DFT results

At the MS0 level, HfO3 in Cmcm (-0.5% isotropic strain within the (010) plane) (remark: doubtful) shows a hole mass (harmonic mean over directions) of 3.371 m_e.
At the HLE17 level, MgHg2Zn3Te6 in Pmm2 (P = 1 GPa) shows a hole mass (harmonic mean over directions) of 0.290 m_e.
At the r2SCAN+D3(BJ) level, I2Br in C2 (under uniaxial strain of -1% in the [100] direction) (remark: doubtful) shows a hole mass (harmonic mean over directions) of 0.964 m_e.
According to TASK, Ba3Mg2Cu2As4 in P-3m1 has a hole mass (harmonic mean over directions) of 0.195 m_e.
According to rev-vdW-DF2, CS2 in Cmce (remark: doubtful) has a hole mass (harmonic mean over directions) of 1.137 m_e.
At the MS-B86bl level, Hg2CrAl3O8 in R-3m shows a hole mass (harmonic mean over directions) of 3.114 m_e and a largest spin moment on one atom of 2.910 μB.
At the r²SCAN level, Sr2ZnH6 in I4/mmm shows a hole mass (harmonic mean over directions) of 0.312 m_e.
According to r2SCAN+D3(BJ), C2H4O2SSe in Pc (at 6 GPa) has a hole mass (harmonic mean over directions) of 1.144 m_e.
According to rVV10, C38H22 in P2_1/c has a hole mass (harmonic mean over directions) of 2.841 m_e.
According to MGGAC, CaSnC2O6 in R-3 (-1.5% isotropic strain within the (0001) plane) has a hole mass (harmonic mean over directions) of 3.335 m_e.
At the optB86b-vdW level, 1T-PtS2 in P-3m1 (+2.25% shear strain between [11-20] and [0001]) (remark: doubtful) shows a hole mass (harmonic mean over directions) of 0.526 m_e.
At the r2SCAN+D3(BJ) level, As4SeO7 in P-1 shows a hole mass (harmonic mean over directions) of 1.694 m_e.
At the LDA level, PS3F in Pc (+1.2% isotropic strain within the (100) plane) shows a hole mass (harmonic mean over directions) of 1.449 m_e.
According to r2SCAN+rVV10, C7H7NO3S in P-1 (remark: doubtful) has a hole mass (harmonic mean over directions) of 3.787 m_e.
According to r2SCAN+D3(BJ), 2H-WS2 in P63/mmc (+2.4% shear strain between [11-20] and [1-100]) has a hole mass (harmonic mean over directions) of 0.642 m_e, an energy relative to the unstrained cell of 3.204 meV/atom and a shear stress of 2.378 GPa. Experimentally, WS2 (single-layer 2H, P63/mmc) has a hole mass of 0.45 m_e (monolayer, doped, 85 K, ARPES).
At the GGA-PBEsol level, CdS in R3m (P = 6 GPa) shows a hole mass (harmonic mean over directions) of 0.333 m_e. In the lab, CdS (wurtzite, P63mc) at ambient pressure shows a hole mass of 0.8 m_e.
According to rVV10, Na2HCl in P4/mmm has a hole mass (harmonic mean over directions) of 1.337 m_e, a shear modulus (Hill average) of 16.81 GPa, a Young's modulus (Hill average) of 41.53 GPa, an elastic constant C11 of 48.98 GPa and an elastic constant C12 of 19.52 GPa.
At the r²SCAN level, Zn2MoO4 in C2/c (remark: doubtful: the cell may not be fully relaxed) shows a hole mass (harmonic mean over directions) of 0.367 m_e.
According to HSE, TiGeO4 in I-4 (biaxially strained by +1.5% in the (001) plane, cell otherwise fixed) (remark: doubtful) has a hole mass (harmonic mean over directions) of 2.946 m_e.
According to PBEsol+U, MgCdZnSe3 in P6_3mc (P = 3 GPa) has a hole mass (harmonic mean over directions) of 0.359 m_e.
At the r²SCAN level, ordered NaTaSe1.5S0.5 in P3m1 (+1% isotropic strain within the (0001) plane) shows a hole mass (harmonic mean over directions) of 0.656 m_e, an energy relative to the unstrained cell of 2.303 meV/atom and a mean in-plane stress, positive in tension of 1.853 GPa.
According to r2SCAN+rVV10, Mo4Te7Se in Cm (-3.6% biaxial strain in the (100) plane, other dimensions held) (remark: doubtful) has a hole mass (harmonic mean over directions) of 0.799 m_e.
At the GGA-PBEsol level, ordered Mg0.25Cd0.75Se0.25Te0.75 in R3m shows a hole mass (harmonic mean over directions) of 0.196 m_e, a shear modulus (Hill average) of 14.22 GPa, a Young's modulus (Hill average) of 38.34 GPa, an elastic constant C11 of 65.88 GPa and an elastic constant C12 of 32.82 GPa.
According to GGA-PBEsol, monoclinic Cu2GeS3 (-1% isotropic strain within the (100) plane) (remark: doubtful: the gap is so narrow that the bands may be inverted) has a hole mass (harmonic mean over directions) of 0.310 m_e.